Computed values

Q: What does r²SCAN give for CoNi3Si4 (Pm)?
A: The average DOS within approximately ±0.2 eV of the Fermi level is 0.273 states/eV per atom.

Task: estimate the GGA-PBE result for AuCu3Sn4 (C2/m).
Answer: mean atomic volume 20.9 Å³/atom

Task: estimate the MACE-MPA-0 (machine-learned potential) result for BaPd2PSb (P4mm) (-1% biaxial strain in the (001) plane).
Answer: mean atomic volume 23.6 Å³/atom

Q: What does WC give for MnVSi2 (P21)?
A: The magnetic moment is 0.17 μB/atom.

Q: What does LDA give for Bi2CdS4 (I-42d)?
A: The mean atomic volume is 25.3 Å³/atom.

Task: estimate the r2SCANh result for Ba2BiTaO6 (Pmm2) (at the lattice parameters of Pb2BiTaO6).
Answer: calculated band-gap energy 2.60 eV
In experiments on Ba2BiTaO6 (R-3), the band gap is 3.2 eV (film, 40 nm, optical absorption).

Task: estimate the EAM (force field) result for FeMo2 (P-3m1) (P-3m1 configuration, 67% heteroatomic pairs).
Answer: energy per atom referenced to the P-3m1-ordered phase with 50% unlike pairs -39.77 meV per atom

Q: What does GGA-PBE give for TiVW2N2 (C2221) (biaxial ε∥ = -1%, (001) plane)?
A: The average DOS within approximately ±0.4 eV of the Fermi level is 0.453 states/eV per atom, the strain energy Es is 3.885 meV per atom and the mean biaxial stress (tension positive) is -5.433 GPa.